We ran Boltzmann equation in r²SCAN on Li2EuSiS4 [No. 121] and found that its r2SCAN coherence fraction κC/(κP + κC) at 300 K is 5.04 % and its r2SCAN average phonon linewidth-to-frequency ratio at 300 K is 1.9 %.
When AgZn2AlSe4 [I-42m] is calculated with Boltzmann equation in r²SCAN, the r2SCAN coherence fraction κC/(κP + κC) at 300 K is 3.36 %, the lattice thermal conductivity anisotropy ratio κ_max/κ_min at 300 K (BTE, r2SCAN) is 1.16, the minimum over directions of the lattice thermal conductivity κl at 300 K from r2SCAN Boltzmann transport is 2.83 W/(m K), the r2SCAN average phonon linewidth-to-frequency ratio at 300 K is 2.0 % and the average lattice thermal conductivity at 300 K from the Boltzmann transport equation with r2SCAN is 3.13 W/(m K).
When CsGaS2-mC16 [C2/c] is calculated with Boltzmann equation in r²SCAN, the r2SCAN coherence fraction κC/(κP + κC) at 300 K is 6.49 %, the lattice thermal conductivity anisotropy ratio κ_max/κ_min at 300 K (BTE, r2SCAN) is 7.68, the minimum over directions of the lattice thermal conductivity κl at 300 K from r2SCAN Boltzmann transport is 0.46 W/(m K), the r2SCAN average phonon linewidth-to-frequency ratio at 300 K is 4.7 % and the average lattice thermal conductivity at 300 K from the Boltzmann transport equation with r2SCAN is 1.49 W/(m K).
We ran Boltzmann equation in r²SCAN on o-zirconium(IV) nitride and found that its r2SCAN coherence fraction κC/(κP + κC) at 300 K is 12.7 %, its lattice thermal conductivity anisotropy ratio κ_max/κ_min at 300 K (BTE, r2SCAN) is 2.66, its minimum over directions of the lattice thermal conductivity κl at 300 K from r2SCAN Boltzmann transport is 3.04 W/(m K), its r2SCAN average phonon linewidth-to-frequency ratio at 300 K is 2.3 % and its average lattice thermal conductivity at 300 K from the Boltzmann transport equation with r2SCAN is 5.05 W/(m K).
When Ba3Ca2Si2N6 [No. 15] is calculated with Boltzmann equation in r²SCAN, the r2SCAN coherence fraction κC/(κP + κC) at 300 K is 11.18 %, the lattice thermal conductivity anisotropy ratio κ_max/κ_min at 300 K (BTE, r2SCAN) is 1.21, the minimum over directions of the lattice thermal conductivity κl at 300 K from r2SCAN Boltzmann transport is 2.40 W/(m K), the r2SCAN average phonon linewidth-to-frequency ratio at 300 K is 1.7 % and the average lattice thermal conductivity at 300 K from the Boltzmann transport equation with r2SCAN is 2.59 W/(m K).
We ran Boltzmann equation in r²SCAN on hexagonal tungsten disilicide [No. 180] and found that its r2SCAN coherence fraction κC/(κP + κC) at 300 K is 1.54 %, its lattice thermal conductivity anisotropy ratio κ_max/κ_min at 300 K (BTE, r2SCAN) is 1.42, its minimum over directions of the lattice thermal conductivity κl at 300 K from r2SCAN Boltzmann transport is 12.61 W/(m K), its r2SCAN average phonon linewidth-to-frequency ratio at 300 K is 0.7 % and its average lattice thermal conductivity at 300 K from the Boltzmann transport equation with r2SCAN is 14.37 W/(m K). Experiment gives WSi2 (tetragonal, I4/mmm) a thermal conductivity of 45 W/(m K).
When ordered Sc0.25In0.75N [No. 8] is calculated with Boltzmann equation in r²SCAN, the r2SCAN coherence fraction κC/(κP + κC) at 300 K is 0.14 %, the lattice thermal conductivity anisotropy ratio κ_max/κ_min at 300 K (BTE, r2SCAN) is 1.39, the minimum over directions of the lattice thermal conductivity κl at 300 K from r2SCAN Boltzmann transport is 45.68 W/(m K), the r2SCAN average phonon linewidth-to-frequency ratio at 300 K is 0.3 % and the average lattice thermal conductivity at 300 K from the Boltzmann transport equation with r2SCAN is 52.30 W/(m K).
We ran Boltzmann equation in r²SCAN on BaTe2O6 [Cmcm] and found that its r2SCAN coherence fraction κC/(κP + κC) at 300 K is 19 %, its lattice thermal conductivity anisotropy ratio κ_max/κ_min at 300 K (BTE, r2SCAN) is 3.63, its minimum over directions of the lattice thermal conductivity κl at 300 K from r2SCAN Boltzmann transport is 0.71 W/(m K), its r2SCAN average phonon linewidth-to-frequency ratio at 300 K is 3.6 % and its average lattice thermal conductivity at 300 K from the Boltzmann transport equation with r2SCAN is 1.81 W/(m K).
When Cu2ZnSiSeS3 [No. 8] is calculated with Boltzmann equation in r²SCAN, the r2SCAN coherence fraction κC/(κP + κC) at 300 K is 1.71 %, the lattice thermal conductivity anisotropy ratio κ_max/κ_min at 300 K (BTE, r2SCAN) is 1.16, the minimum over directions of the lattice thermal conductivity κl at 300 K from r2SCAN Boltzmann transport is 6.37 W/(m K), the r2SCAN average phonon linewidth-to-frequency ratio at 300 K is 2.5 % and the average lattice thermal conductivity at 300 K from the Boltzmann transport equation with r2SCAN is 6.73 W/(m K).
When kesterite-type Ag2ZnGeS4 is calculated with Boltzmann equation in r²SCAN, the r2SCAN coherence fraction κC/(κP + κC) at 300 K is 17.04 %, the lattice thermal conductivity anisotropy ratio κ_max/κ_min at 300 K (BTE, r2SCAN) is 1.21, the minimum over directions of the lattice thermal conductivity κl at 300 K from r2SCAN Boltzmann transport is 0.63 W/(m K), the r2SCAN average phonon linewidth-to-frequency ratio at 300 K is 4.2 % and the average lattice thermal conductivity at 300 K from the Boltzmann transport equation with r2SCAN is 0.72 W/(m K).
We ran Boltzmann equation in r²SCAN on Mg2OSe [No. 59] and found that its r2SCAN coherence fraction κC/(κP + κC) at 300 K is 4.49 %, its lattice thermal conductivity anisotropy ratio κ_max/κ_min at 300 K (BTE, r2SCAN) is 1.98, its minimum over directions of the lattice thermal conductivity κl at 300 K from r2SCAN Boltzmann transport is 5.61 W/(m K), its r2SCAN average phonon linewidth-to-frequency ratio at 300 K is 2.0 % and its average lattice thermal conductivity at 300 K from the Boltzmann transport equation with r2SCAN is 7.73 W/(m K).
When Li2EuSiTe4 [No. 121] is calculated with Boltzmann equation in r²SCAN, the r2SCAN coherence fraction κC/(κP + κC) at 300 K is 7.07 % and the r2SCAN average phonon linewidth-to-frequency ratio at 300 K is 2.7 %.
When low clinoenstatite magnesium metasilicate is calculated with Boltzmann equation in r²SCAN, the r2SCAN coherence fraction κC/(κP + κC) at 300 K is 8.20 %, the lattice thermal conductivity anisotropy ratio κ_max/κ_min at 300 K (BTE, r2SCAN) is 1.74, the minimum over directions of the lattice thermal conductivity κl at 300 K from r2SCAN Boltzmann transport is 6.82 W/(m K), the r2SCAN average phonon linewidth-to-frequency ratio at 300 K is 1.1 % and the average lattice thermal conductivity at 300 K from the Boltzmann transport equation with r2SCAN is 8.88 W/(m K). Experiment gives MgSiO3 (enstatite, Pbca) a thermal conductivity of 4.5 W/(m K) (298 K, average of literature measurements, mostly 20-35 C).
When wolframite-type scandium tantalate [No. 13] is calculated with Boltzmann equation in r²SCAN, the r2SCAN coherence fraction κC/(κP + κC) at 300 K is 4.09 %, the lattice thermal conductivity anisotropy ratio κ_max/κ_min at 300 K (BTE, r2SCAN) is 1.77, the minimum over directions of the lattice thermal conductivity κl at 300 K from r2SCAN Boltzmann transport is 6.74 W/(m K), the r2SCAN average phonon linewidth-to-frequency ratio at 300 K is 1.6 % and the average lattice thermal conductivity at 300 K from the Boltzmann transport equation with r2SCAN is 9.44 W/(m K).
When Gd5Ru2O12 [No. 12] is calculated with Boltzmann equation in r²SCAN, the r2SCAN coherence fraction κC/(κP + κC) at 300 K is 3.98 % and the r2SCAN average phonon linewidth-to-frequency ratio at 300 K is 1.3 %.
When NiAs-type barium oxide [No. 194] is calculated with Boltzmann equation in r²SCAN, the r2SCAN coherence fraction κC/(κP + κC) at 300 K is 4.22 %, the lattice thermal conductivity anisotropy ratio κ_max/κ_min at 300 K (BTE, r2SCAN) is 1.18, the minimum over directions of the lattice thermal conductivity κl at 300 K from r2SCAN Boltzmann transport is 4.23 W/(m K), the r2SCAN average phonon linewidth-to-frequency ratio at 300 K is 4.2 % and the average lattice thermal conductivity at 300 K from the Boltzmann transport equation with r2SCAN is 4.48 W/(m K). Measurements on BaO (Fm-3m) find a thermal conductivity of 3 W/(m K) (300 K, experimental value quoted from Landolt-Börnstein).
When Sr3CaO4 [I4/mmm] is calculated with Boltzmann equation in r²SCAN, the r2SCAN coherence fraction κC/(κP + κC) at 300 K is 5.45 %, the lattice thermal conductivity anisotropy ratio κ_max/κ_min at 300 K (BTE, r2SCAN) is 1.06, the minimum over directions of the lattice thermal conductivity κl at 300 K from r2SCAN Boltzmann transport is 6.31 W/(m K), the r2SCAN average phonon linewidth-to-frequency ratio at 300 K is 5.8 % and the average lattice thermal conductivity at 300 K from the Boltzmann transport equation with r2SCAN is 6.56 W/(m K).
When Ca2Al2O5 [Ima2] is calculated with Boltzmann equation in r²SCAN, the r2SCAN coherence fraction κC/(κP + κC) at 300 K is 16.1 %, the lattice thermal conductivity anisotropy ratio κ_max/κ_min at 300 K (BTE, r2SCAN) is 1.33, the minimum over directions of the lattice thermal conductivity κl at 300 K from r2SCAN Boltzmann transport is 4.67 W/(m K), the r2SCAN average phonon linewidth-to-frequency ratio at 300 K is 3.3 % and the average lattice thermal conductivity at 300 K from the Boltzmann transport equation with r2SCAN is 5.46 W/(m K).
We ran Boltzmann equation in r²SCAN on CsGdBeTe3 [Cmcm] and found that its r2SCAN coherence fraction κC/(κP + κC) at 300 K is 11.11 % and its r2SCAN average phonon linewidth-to-frequency ratio at 300 K is 5.4 %.
When Ca2ScNbO6 [P21/c] is calculated with Boltzmann equation in r²SCAN, the r2SCAN coherence fraction κC/(κP + κC) at 300 K is 14.44 %, the lattice thermal conductivity anisotropy ratio κ_max/κ_min at 300 K (BTE, r2SCAN) is 1.11, the minimum over directions of the lattice thermal conductivity κl at 300 K from r2SCAN Boltzmann transport is 4.73 W/(m K), the r2SCAN average phonon linewidth-to-frequency ratio at 300 K is 2.4 % and the average lattice thermal conductivity at 300 K from the Boltzmann transport equation with r2SCAN is 4.99 W/(m K).
When Ruddlesden-Popper K3Zn2F7 is calculated with Boltzmann equation in r²SCAN, the r2SCAN coherence fraction κC/(κP + κC) at 300 K is 23.19 %, the lattice thermal conductivity anisotropy ratio κ_max/κ_min at 300 K (BTE, r2SCAN) is 1.70, the minimum over directions of the lattice thermal conductivity κl at 300 K from r2SCAN Boltzmann transport is 1.40 W/(m K), the r2SCAN average phonon linewidth-to-frequency ratio at 300 K is 6.6 % and the average lattice thermal conductivity at 300 K from the Boltzmann transport equation with r2SCAN is 2.04 W/(m K).
We ran Boltzmann equation in r²SCAN on ordered Mg0.25Cd0.25Zn0.5O [No. 121] and found that its r2SCAN coherence fraction κC/(κP + κC) at 300 K is 1.09 %, its lattice thermal conductivity anisotropy ratio κ_max/κ_min at 300 K (BTE, r2SCAN) is 1.31, its minimum over directions of the lattice thermal conductivity κl at 300 K from r2SCAN Boltzmann transport is 11.83 W/(m K), its r2SCAN average phonon linewidth-to-frequency ratio at 300 K is 1.1 % and its average lattice thermal conductivity at 300 K from the Boltzmann transport equation with r2SCAN is 14.25 W/(m K).
We ran Boltzmann equation in r²SCAN on orthorhombic strontium digermanide and found that its r2SCAN coherence fraction κC/(κP + κC) at 300 K is 11.73 %, its lattice thermal conductivity anisotropy ratio κ_max/κ_min at 300 K (BTE, r2SCAN) is 1.25, its minimum over directions of the lattice thermal conductivity κl at 300 K from r2SCAN Boltzmann transport is 0.99 W/(m K), its r2SCAN average phonon linewidth-to-frequency ratio at 300 K is 2.3 % and its average lattice thermal conductivity at 300 K from the Boltzmann transport equation with r2SCAN is 1.12 W/(m K).
We ran Boltzmann equation in r²SCAN on Ba2GeSe [No. 63] and found that its r2SCAN coherence fraction κC/(κP + κC) at 300 K is 2.46 % and its r2SCAN average phonon linewidth-to-frequency ratio at 300 K is 1.5 %.
When CdBeSe2 [No. 33] is calculated with Boltzmann equation in r²SCAN, the r2SCAN coherence fraction κC/(κP + κC) at 300 K is 1.82 %, the lattice thermal conductivity anisotropy ratio κ_max/κ_min at 300 K (BTE, r2SCAN) is 1.16, the minimum over directions of the lattice thermal conductivity κl at 300 K from r2SCAN Boltzmann transport is 6.07 W/(m K), the r2SCAN average phonon linewidth-to-frequency ratio at 300 K is 1.0 % and the average lattice thermal conductivity at 300 K from the Boltzmann transport equation with r2SCAN is 6.61 W/(m K).
We ran Boltzmann equation in r²SCAN on LiBaP [No. 194] and found that its r2SCAN coherence fraction κC/(κP + κC) at 300 K is 2.30 %, its lattice thermal conductivity anisotropy ratio κ_max/κ_min at 300 K (BTE, r2SCAN) is 1.10, its minimum over directions of the lattice thermal conductivity κl at 300 K from r2SCAN Boltzmann transport is 2.86 W/(m K), its r2SCAN average phonon linewidth-to-frequency ratio at 300 K is 2.5 % and its average lattice thermal conductivity at 300 K from the Boltzmann transport equation with r2SCAN is 3.05 W/(m K).
We ran Boltzmann equation in r²SCAN on Ba3Ir(CN)3 [No. 176] and found that its r2SCAN coherence fraction κC/(κP + κC) at 300 K is 8.21 %, its lattice thermal conductivity anisotropy ratio κ_max/κ_min at 300 K (BTE, r2SCAN) is 1.85, its minimum over directions of the lattice thermal conductivity κl at 300 K from r2SCAN Boltzmann transport is 1.54 W/(m K), its r2SCAN average phonon linewidth-to-frequency ratio at 300 K is 3.6 % and its average lattice thermal conductivity at 300 K from the Boltzmann transport equation with r2SCAN is 1.98 W/(m K).
When β-aluminum titanate [No. 63] is calculated with Boltzmann equation in r²SCAN, the r2SCAN coherence fraction κC/(κP + κC) at 300 K is 6.70 %, the r2SCAN average phonon linewidth-to-frequency ratio at 300 K is 2.4 % and the average lattice thermal conductivity at 300 K from the Boltzmann transport equation with r2SCAN is 12.47 W/(m K). As measured, it has a thermal conductivity of 2 W/(m K).
When CdSO4 (cadmium sulfate) [No. 63] is calculated with Boltzmann equation in r²SCAN, the r2SCAN coherence fraction κC/(κP + κC) at 300 K is 16.67 %, the lattice thermal conductivity anisotropy ratio κ_max/κ_min at 300 K (BTE, r2SCAN) is 2.07, the minimum over directions of the lattice thermal conductivity κl at 300 K from r2SCAN Boltzmann transport is 1.32 W/(m K), the r2SCAN average phonon linewidth-to-frequency ratio at 300 K is 5.5 % and the average lattice thermal conductivity at 300 K from the Boltzmann transport equation with r2SCAN is 1.95 W/(m K).
We ran Boltzmann equation in r²SCAN on RbGe3As3 [No. 62] and found that its r2SCAN coherence fraction κC/(κP + κC) at 300 K is 4.40 %, its lattice thermal conductivity anisotropy ratio κ_max/κ_min at 300 K (BTE, r2SCAN) is 12.95, its minimum over directions of the lattice thermal conductivity κl at 300 K from r2SCAN Boltzmann transport is 0.35 W/(m K), its r2SCAN average phonon linewidth-to-frequency ratio at 300 K is 1.5 % and its average lattice thermal conductivity at 300 K from the Boltzmann transport equation with r2SCAN is 1.91 W/(m K).
We ran Boltzmann equation in r²SCAN on Ba3SbBO3 [No. 194] and found that its r2SCAN coherence fraction κC/(κP + κC) at 300 K is 6.90 %, its lattice thermal conductivity anisotropy ratio κ_max/κ_min at 300 K (BTE, r2SCAN) is 1.14, its minimum over directions of the lattice thermal conductivity κl at 300 K from r2SCAN Boltzmann transport is 1.67 W/(m K), its r2SCAN average phonon linewidth-to-frequency ratio at 300 K is 3.3 % and its average lattice thermal conductivity at 300 K from the Boltzmann transport equation with r2SCAN is 1.83 W/(m K).
We ran Boltzmann equation in r²SCAN on Cu2ZnSiTe2S2 [No. 5] and found that its r2SCAN coherence fraction κC/(κP + κC) at 300 K is 1.34 %, its lattice thermal conductivity anisotropy ratio κ_max/κ_min at 300 K (BTE, r2SCAN) is 1.06, its minimum over directions of the lattice thermal conductivity κl at 300 K from r2SCAN Boltzmann transport is 5.74 W/(m K), its r2SCAN average phonon linewidth-to-frequency ratio at 300 K is 2.4 % and its average lattice thermal conductivity at 300 K from the Boltzmann transport equation with r2SCAN is 5.89 W/(m K).